InGa2N3 [I-4m2] by r²SCAN (remark: without LO-TO splitting) => ω$_{max}$(Γ) 660 cm^-1
Ta$_6$W [Fmmm] by EAM (force field) => lowest zone-center optical phonon frequency (negative if imaginary) 35.45 cm^-1
ordered Hg$_{0.5}$Zn$_{0.5}$S [P6$_3$mc] by r²SCAN => harmonic average of the effective mass of holes over crystal directions 0.286 m0
Al$_3$Ga$_3$As$_5$Sb [Cm], +2% biaxial strain in the (001) plane by HSE06@PBE => computed band gap 1.09 eV
TiSi [Cmmm], +1.2% biaxial strain in the (100) plane by r²SCAN => mean density of states in a window of roughly ±0.2 eV centred on E$_F$ 0.524 states/eV per atom
Al4HfZrC5 [R3m], -3% biaxial strain in the (0001) plane, other dimensions held by r²SCAN+rVV10 => mean density of states in a window of roughly ±0.4 eV centred on E$_F$ 0.149 states/eV per atom
rock-salt SrS [Fm$\bar{3}$m] by HSE06@PBE => computed band gap 3.55 eV; vs experiment: band gap = 4.32 eV (an indirect gap, at an unstated temperature)
BaB$_6$ [Pm$\bar{3}$m] by PBE (remark: without LO-TO splitting) => ω$_{max}$(Γ) 1100 cm^-1
ScLaB$_2$O$_6$ [R$\bar{3}$], -0.75% uniaxial strain along [11-20] by PBEsol => computed minimum direct energy gap 4.734 eV
ordered Hf$_{0.25}$Zr$_{0.25}$Ti$_{0.5}$Si$_{0.5}$Ge$_{0.5}$ [Pm], -1% biaxial strain in the (100) plane by PBE => cell volume per atom 16.7 Å³/atom
delta3-MoN, -2% biaxial strain in the (0001) plane by PBEsol (remark: doubtful) => E$_{strain}$ 16.75 meV per atom
Sn$_2$AgIrHf$_2$ [R3m] by LDA => Debye temperature from elastic constants 278.8 K